compound  symmetry  system  theory  remark  result  lab value
NiVBiO₆  Cc, monoclinic  -  hybrid DFT (HSE06)  -  highest spin moment of any atom 0.993 Bohr magnetons  -
hexagonal CuSe  -  -  DFT (PBEsol)  -  a-axis length 3.960 Å; c 17.19 Å; crystal density 6.083 g/cm3; average nearest-neighbor distance 2.347 Å; minimum first-shell coordination distance d_min of Cu 2.286 Å; longest Cu–neighbour distance in the first coordination sphere 2.439 Å  a = 3.94, c = 17.25 Å (covellite type (B18)), density 6.122 g/cm³ (klockmannite, 298 K, X-ray density)
tetradymite-type Sb₂SeTe₂  -  -  MACE-MPA-0+D3(BJ) (machine-learned potential)  -  V/N 29.8 A^3/atom  volume 30.32 Å³/atom (302 K, diffraction)
HgTe  F4̄3m, cubic  -  DFT (PBE)  -  total energy with respect to the P3221 structure -66.11 meV atom⁻¹; G_Hill 12.61 GPa; isotropic Young's modulus in the Voigt–Reuss–Hill (VRH) scheme 33.66 GPa; νH 0.334; longitudinal wave speed cL in a polycrystal 2.637 km s⁻¹; transverse wave speed cT in a polycrystalline solid 1.316 km s⁻¹  shear modulus 14.6 GPa (290 K, Hill average from single-crystal stiffnesses), Young's modulus 39.4 GPa (290 K, Hill average from single-crystal stiffnesses), Poisson's ratio 0.344 (isotropic average of measured elastic constants), longitudinal speed of sound 2.76 km/s (298 K)
InGa₂P₃  I4̄m2, tetragonal  -  DFT (PBEsol)  -  orientationally averaged effective hole mass (harmonic average) 0.180 m_e  -
ZrSe2  Fm-3m  -  DFT-LDA  -  V/N 22.4 A^3/atom  -
Cd₄MgSe₂Te₃  Imm2, orthorhombic  -  DFT (PBEsol)  -  E_form -0.53 eV/atom  -
Ag₂CuSn  P3m1, trigonal  2.5 GPa  DFT (PBE)  -  a-axis length 3.060 Å; c 8.953 Å; crystal density 9.103 g/cm3; average nearest-neighbor distance 2.760 Å; minimum first-shell coordination distance d_min of Cu 2.688 Å; longest Cu–neighbour distance in the first coordination sphere 3.060 Å  -
SrLa₄HgSe₈  I4̄, tetragonal  -  HSE03  -  computed band gap 0.97 eV  -
SrLaCoO₄  Cmcm, orthorhombic  -  PW91  doubtful  E_form -2.55 eV/atom  -
Sc₂GaAlO₆  R3, rhombohedral  -  DFT (PBEsol)  -  electron effective mass m* 2.34 m_e  -
VNbO₄  I4̄m2, tetragonal  -  SCAN  -  net magnetization 0.33 μB per atom  -
HgPbSe₂  P3m1, trigonal  -  DFT (PBE)  without LO-TO splitting  maximum zone-center phonon frequency (no LO-TO splitting) 166 1/cm  -
TiNbAlC  P3̄m1, trigonal  +3.6% uniaxial strain parallel to [0001]  DFT (r2SCAN)  -  computed band gap 0.00 eV  -
HfZrO₄  I4̄m2, tetragonal  same cell size and shape as HfTiO₄  DFT (PBEsol)  -  frequency of the lowest Γ-point optical mode (negative values denote imaginary frequencies) -67.84 1/cm; average electronic part of the relative permittivity 4.347; direction-averaged n(0) 2.085; Δn (ne − no) -0.060  -
TiPtAl₂  Fm3̄m, cubic  +1% uniaxial strain parallel to [110]  DFT (PBE)  -  crystal density 8.075 g/cm3; average nearest-neighbor distance 2.696 Å; minimum first-shell coordination distance d_min of Al 2.695 Å; longest Al–neighbour distance in the first coordination sphere 2.718 Å; avg. transverse strain εT -0.306 %  -
HfZr₃AlN₃  P6̄m2, hexagonal  -  DFT (r2SCAN)  -  crystal density 7.696 g/cm3; average nearest-neighbor distance 2.345 Å; a-axis length 3.223 Å; c 25.00 Å; average distance from the Zr site to its first coordination shell 2.292 Å  -
CaI₂  -  2D slab  WC  -  computed smallest direct gap 4.380 eV  -
MgZnO₂  R3̄m, rhombohedral  -1% uniaxial strain parallel to [0001]  DFT (PBEsol)  -  avg. transverse strain εT 0.242 %  -
La₃FeAl₂O₉  P4/mmm, tetragonal  +1.6% equibiaxial strain in (001)  DFT (PBEsol)  -  out-of-plane strain ε⊥ for the (001) orientation -1.107 %  -
Ge₄Se₃Te  P4mm, tetragonal  -  DFT-LDA  -  electron effective mass m* 0.20 m_e  -
Ta₅V₂C₆Si  R3m, rhombohedral  +2% equibiaxial strain in (0001)  PET-OMat-S (machine-learned potential)  -  strain energy 12.46 meV atom⁻¹; average in-plane stress (tensile positive) 8.460 GPa  -
Na3Ag3O2I2  P-4m2  +1% biaxial strain in the (001) plane  DFT (PBEsol)  -  out-of-plane strain ε⊥ for the (001) orientation -0.976 %  -
NbRuNiSi₂  I4̄m2, tetragonal  same cell size and shape as ZrRuNiSi₂  DFT (PBEsol)  -  DOS within ~0.2 eV of EF 0.596 states/eV per atom  -
InGa3O6  Cm  -0.8% biaxial strain in the (100) plane  DFT (PBEsol)  -  V/N 11.5 A^3/atom  -
SrCaZrTiO₆  Pmm2, orthorhombic  -  MACE-MPA-0 (machine-learned potential)  -  V/N 13.9 A^3/atom  -
B₂NP  P6̄m2, hexagonal  2 GPa  DFT-LDA  -  V/N 11.9 A^3/atom  -
MoMnCdAl₉  P6̄m2, hexagonal  -  DFT (PBE)  -  net magnetization 0.09 μB per atom  -
NaLaScNbO₆  C2/m, monoclinic  +1% uniaxial strain parallel to [100]  DFT (r2SCAN)  -  a-axis length 8.011 Å; cell parameter along the b axis 8.009 Å; c 8.008 Å; crystal density 5.116 g/cm3; average nearest-neighbor distance 2.091 Å; minimum first-shell coordination distance d_min of Sc 2.075 Å  -
GeSiN2O  Cm  -  DFT (PBE)  -  minimum first-shell coordination distance d_min of O 1.646 Å; longest O–neighbour distance in the first coordination sphere 1.776 Å  -
CsCl-type CsI  Pm3̄m, cubic  -  GW (G₀W₀@PBE)  -  computed band gap 5.48 eV  band gap 6.0 eV (approximate, undoped)
MnPbO₄  Cmmm, orthorhombic  -  hybrid DFT (HSE06)  -  highest spin moment of any atom 3.107 Bohr magnetons  -